Compound, Symmetry, System, Theory, Remark, net magnetic moment μ [μB/atom], experiment
HfMn3Zn8, P3m1, -, SCAN+rVV10, -, 0.81, -
Cs2NaVI6, P-3m1, shear strain of +4.5% between the [1-100] and [0001] directions, LDA, -, 0.20, -
MnPd2Al4, R-3m, spins alternating (10-10) planes, HSE06, -, 0.00, -
Cr3Fe5, Cmmm, +1% isotropic strain within the (001) plane, PBEsol, doubtful, 0.40, -
PdFe, Pm-3m, -, LDA, not the ground state, 1.67, "Fe0.5Pd0.5 (alloy, Fm-3m): saturation moment per atom = 1.586 μB"
W2Co3Cu, R-3m, fixed Nb2Co3Cu cell, r2SCAN, -, 1.09, -
MnPd2In, Fm-3m, +2% biaxial strain in the (001) plane, LDA (VWN), -, 1.03, -
rutile VO2, -, uniaxially strained by +1.5% along [110], PBEsol, -, 0.33, -